Computed values

Q: What does GGA-PBE give for Y2CoAg (space group P4/mmm)?
A: The magnetic moment per atom is 0.1 Bohr magnetons per atom.

Q: What does PET-MAD-S 1.6 (machine-learned potential) give for In2Al4N5P (space group P3m1)?
A: The C44 is 43.10 GPa, the Voigt-Reuss-Hill Poisson ratio ν_VRH is 0.326, the theoretical Vickers hardness (Hv, empirical model) is 9.074 GPa, the polycrystalline longitudinal sound velocity is 7.179 km s⁻¹, the transverse acoustic velocity vT in polycrystalline form is 3.646 km s⁻¹ and the elastic Debye temperature θD is 511.9 K.

Q: What does GGA-PBE give for SrHgAsBr (space group Pmm2)?
A: The atomic volume is 33 Å³ per atom.

Q: What does vdW-DF-cx give for a 2D slab of Tl4O3 (both in-plane lattice constants changed by -2%)?
A: The electron affinity is 3.4 eV.

Task: estimate the PET-MAD-S 1.6 (machine-learned potential) result for Na2AgBi3S6 (space group C2/m).
Answer: E_f -0.7 eV/atom

Task: estimate the GGA-PBE result for Ta5Ni4P4 (space group I4/m).
Answer: E_f -0.8 eV/atom

Q: What does GFN1-xTB (tight binding) give for ZrSe3 (space group P21/m) (+1% uniaxial strain along [010])?
A: The ΔE vs. the undeformed cell is 0.613 meV/atom and the uniaxial normal stress (compression negative) is 0.912 GPa.

Task: estimate the PET-OMat-S (machine-learned potential) result for a 2D slab of ScBiSe2Te (remark: without LO-TO splitting).
Answer: highest phonon wavenumber at q = 0 (without LO–TO splitting) 241 cm⁻¹

Q: What does LDA give for h-BN (space group P63/mmc) (+2% biaxial strain in the (0001) plane, other dimensions held) (remark: doubtful)?
A: The harmonic average of the effective mass of holes over crystal directions is 0.920 m₀.

Task: estimate the LDA result for WMoS2Se2 (space group P-6m2) (under uniaxial strain of +1.5% in the [1-100] direction, other dimensions fixed).
Answer: calculated lowest direct band-gap energy E_dir 1.119 eV
Experiment gives WMoS2Se2 (alloy, P63/mmc) an optical gap of 1.74 eV (nanostructure, UV-Vis absorbance).

Q: What does GGA-PBEsol give for Pb4Zn2SeTe5 (space group Pm) (remark: doubtful: it includes the strain energy of another functional's geometry)?
A: The E_f is -0.3 eV/atom.

Task: estimate the rev-vdW-DF2 result for ordered W0.25Mo0.75Se2 (space group Pmm2) (+2.25% uniaxial deformation along [100]).
Answer: calculated band-gap energy 0.8 eV

Task: estimate the r²SCAN result for a 2D slab of SnSSe (keeping the MoSSe lattice).
Answer: electronic DOS in a window of about ±0.2 eV centered on the Fermi energy 0.622 states/eV per atom

Task: estimate the PET-OMat-S (machine-learned potential) result for tellurium (space group Pm-3m).
Answer: atomic volume 33 Å³ per atom
As measured, Te (P3121) has a volume of 33.94 Å³/atom (diffraction).

Task: estimate the GGA-PBEsol result for Fe4N (space group Pm-3m) (+0.5% uniaxial strain along [001]) (remark: doubtful).
Answer: mean NN distance 2.003 Å, min. Fe–1NN distance 1.847 Å and longest Fe–X distance (X = first-shell neighbor) 2.621 Å

Task: estimate the MACE-MPA-0 (machine-learned potential) result for manganese gallium nitride (space group Pm-3m) (applied [110]–[001] shear of +5.4%).
Answer: ΔE vs. the undeformed cell 8.029 meV/atom and shear stress 4.297 GPa

Task: estimate the GGA-PBEsol result for ilmenite-type calcium stannate.
Answer: lattice constant a 5.506 Å, cell parameter along the c axis 15.23 Å, calculated density 5.151 g cm⁻³ and mean NN distance 2.106 Å
In experiments on it, a = 5.487, c = 15.287 Å (diffraction). In experiments on CaSnO3 (perovskite type, Pnma), the density is 5.572 g/cm³ (X-ray cell volume).

Task: estimate the LAK result for Ta2MoSi6 (space group Immm).
Answer: electronic DOS in a window of about ±0.2 eV centered on the Fermi energy 0.247 states/eV per atom

Q: What does GGA-PBE give for BaPt5 (space group P6/mmm) ((0001) biaxial strain, ε = +0.75%)?
A: The atomic volume is 20 Å³ per atom.

Task: estimate the optB88-vdW result for 1T-niobium diselenide (space group P-3m1).
Answer: electronic DOS in a window of about ±0.2 eV centered on the Fermi energy 0.627 states/eV per atom and average Fermi velocity 4.402 10⁵ m/s

Task: estimate the MEAM (force field) result for manganese (space group Fm-3m) (8 GPa).
Answer: atomic volume 12 Å³ per atom
Experiment gives Mn (I-43m) at ambient pressure a volume of 12.20 Å³/atom (diffraction).

Task: estimate the GGA-PBE result for tetragonal perovskite strontium zirconate (-1.6% uniaxial deformation along [001]) (remark: doubtful).
Answer: harmonic average of the effective mass of holes over crystal directions 2.401 m₀

Task: estimate the r²SCAN result for AuF (space group Fm-3m).
Answer: atomic volume 15 Å³ per atom

Task: estimate the GGA-PBEsol result for MoSi7C8 (space group R3m) (-0.5% uniaxial strain along [0001]).
Answer: atomic volume 11 Å³ per atom